First-principles data

hexagonal Zr₆FeGaSn (#174); GAM; V/N: 20.8 Å^3/atom
ScAgZn4 (P63mc); HSE; V/N: 16.4 Å^3/atom
tetragonal TaNi₂Al₃ (#123); GGA-PBEsol; V/N: 13.2 Å^3/atom
monoclinic Pb₈Sn₂Se₆TeS₃ (#6); SOGGA; V/N: 27.2 Å^3/atom
triclinic CsVS₃ (#2); GGA-PBEsol; V/N: 26.9 Å^3/atom
trigonal HfZr₇N₄ (#156); r²SCAN; V/N: 16.3 Å^3/atom
orthorhombic ZnHg₂Te₃ (#36); r²SCAN; V/N: 33.0 Å^3/atom
monoclinic Fe₃CoB₄ (#8); GGA-PBEsol; V/N: 7.6 Å^3/atom
CoPt3 (Pmmm); MACE-MPA-0 (machine-learned potential); V/N: 14.7 Å^3/atom; vs lab value: CoPt3 (Pm-3m): volume 14.06 Å³/atom (diffraction)
monoclinic Nb₂Al₃ (#12); GGA-PBEsol; V/N: 16.3 Å^3/atom
monoclinic Ir₈Pt (#12); GFN1-xTB (tight binding); V/N: 15.6 Å^3/atom
V5Mo4Rh (P4/mmm); PET-OMAD-S (machine-learned potential); V/N: 13.9 Å^3/atom
tetragonal Ti₄TaNb₃Te₄ (#107); r²SCAN+D3(BJ); V/N: 21.0 Å^3/atom
tetragonal MoAl₄ (#87); GGA-PBEsol; V/N: 15.1 Å^3/atom
monoclinic gallium germanium telluride (GaGeTe) (#12); r²SCAN+D3(BJ); V/N: 27.6 Å^3/atom
ZrRhAs (F-43m); PET-OMat-S (machine-learned potential); V/N: 18.9 Å^3/atom